Computed values

Compound	Symmetry	System	Functional	Remark	Result	experiment
Pb4SnSe2Te3	C2/m	-	GGA-PBEsol	doubtful: it relaxed to a cell whose proportions differ from the given one's by over 8%	bulk modulus 48 GPa	-
Ta3W2Ru	P4/mmm	-	HSEsol	-	electronic DOS in a window of about ±0.2 eV centered on the Fermi energy 0.382 states/eV per atom	-
CaSc4Ga5	P4/mmm	-	GGA-PBEsol	-	lowest zone-center optical phonon frequency (negative if imaginary) 66.31 cm⁻¹	-
Ba2CdZnO2S2	P3m1	(11-20)-oriented surface, film thickness 6.1 Å	HSE	-	mean NN distance 2.196 Å; film thickness (nucleus to nucleus) 4.397 Å; minimum interatomic distance 1.837 Å	-
Ni2SnSb	Pmmn	(001) surface, 13.5 Å film	PBEsol+DMFT	-	highest long-lived on-site d-electron moment in the paramagnetic (PM) phase 0.065 μB; largest instantaneous d-electron local moment 0.965 μB; ratio of the quasiparticle effective mass to the band mass 1.217	-
AgSe2NbO7	Cmcm	Sb_Se center, 1 of 8 replaced	HSE06+D3(BJ)	-	calculated largest energy gap near the Fermi level 1.712 eV; calculated E_LUMO − E_HOMO 0.798 eV; M_tot per cell 1 μB; maximum site-projected spin moment 0.255 μB	undoped AgSe2NbO7 (Cmcm): band gap 3.12 eV (powder, 295 K, diffuse reflectance)
Nb2Co2GaBi	I-42d	neutral v_Co center, simulation box of 24 atoms	r²SCAN	-	mean radial shift ⟨Δr⟩ of the defect's first neighbours (negative if inward) -0.048 Å; largest host-atom relaxation distance 0.131 Å	-
Sc3Ir2Zn	P4/mmm	(101)-oriented surface, film thickness 6.1 Å	HSE12	-	calculated band gap 0.00 eV	-
MnHfAs2	P-3m1	Sb_As center (next to 3 Hf and 3 Mn), 1 of 16 replaced	r²SCAN	-	substitution energy E_sub 0.98 eV	-
RbFeS2	C2/c	-	DFT-LDA	-	magnetic moment per atom 0.22 μ_B/atom	-
CaNbO3	R3c	-	HSE	doubtful: it includes the strain energy of another functional's geometry	formation enthalpy -2.82 eV per atom	-
Cs2GeBr6	Fm-3m	-	OFR2	doubtful: it includes the strain energy of another functional's geometry	formation enthalpy -1.37 eV per atom	-
Hf5Cr3Zn4N4	Cm	-	MACE-MPA-0 (machine-learned potential)	-	bulk modulus 114 GPa	-
Y2Pt2Sn	P4/mbm	-	r²SCAN	-	V/N 21.9 Å³ per atom	-
Cd6TeS4Se	Cm	-	GGA-PBEsol	-	V/N 26.8 Å³ per atom	-
TaNiGe	Pnma	(100)-oriented surface, film thickness 6.2 Å	N12	-	E_vac − EF 4.52 eV	-
In2CoNiSb2	-	(11-20)-oriented film, ≈9-Å-thick layer, film plane {110} in the underlying cubic frame, outermost Co exchanged for Cu	HSE	-	calculated band gap 0.00 eV	-
CdZn3Se4	Amm2	Sb substituting for Se (next to 2 Cd and 2 Zn), 1 in 16	r²SCAN	-	a 4.037 Å; b lattice parameter 8.277 Å; cell length c 11.73 Å; ⟨d⟩ from the doped site to its 4 NNs 2.650 Å; ΔV_atom/V_atom 1.217 %	-
Pd12AuIn3	P4/mmm	neutral v_In center (site 1 of 2), 32-atom supercell, referenced to the pure elements	BEEF-vdW	doubtful: it includes the strain energy of another functional's geometry	energy of formation 2.67 eV	-
K2CdGeO4	I-4	(100) surface, 5.9 Å film	r²SCAN	-	γ_surf 0.37 J m⁻²	-
Mg2Cd2S3Se	Cm	(010)-oriented surface, film thickness 10.3 Å	r²SCAN+D3(BJ)-ATM	-	γ_surf 0.59 J m⁻²	-
Ba2AuN	R3m	(11-20)-oriented surface, film thickness 7.9 Å	PBEsol+D3(BJ)	-	E_vac − E_VBM 2.07 eV	-
BaMgY2O5	Immm	(100)-oriented surface, film thickness 5.6 Å	vdW-DF-cx	-	E_vac − E_VBM 3.58 eV	-
HfAuZn4	P6/mmm	neutral v_Au center, 36-atom supercell, referenced to the pure elements	r²SCAN	-	energy of formation 1.77 eV	-
Sc3Te4	Pbam	-	r²SCAN	-	a 6.812 Å; b lattice parameter 14.36 Å; cell length c 4.155 Å	-
Y2NiZn	P4/mmm	(110)-oriented surface, film thickness 7.2 Å	GGA-PBEsol	-	electronic DOS in a window of about ±0.2 eV centered on the Fermi energy 0.825 states/eV per atom	-
Mg2RuH6	Fm-3m	neutral Mg-on-Ru antisite, 72-atom cell, from the pure elements	GGA-PBEsol	-	energy of formation 4.00 eV	-
W5Ge4Si6	I4mm	-	GGA-PBEsol	-	formation enthalpy -0.26 eV per atom	-
SrTeF6	C2/m	(100)-oriented surface, film thickness 4.5 Å	TASK	-	calculated minimum direct band gap 5.086 eV	-
Hf2ZrN2	R3m	(11-20)-oriented surface, film thickness 11.2 Å	TASK	-	E_vac − EF 3.10 eV	-
Fe3NiGa12	Amm2	-	GGA-PBEsol	-	Fe–neighbour distance averaged over the 9 closest atoms 2.432 Å	-
CaMg5Se6	P31m	-	BLYP	-	orientationally averaged effective hole mass (harmonic average) 0.683 mₑ	-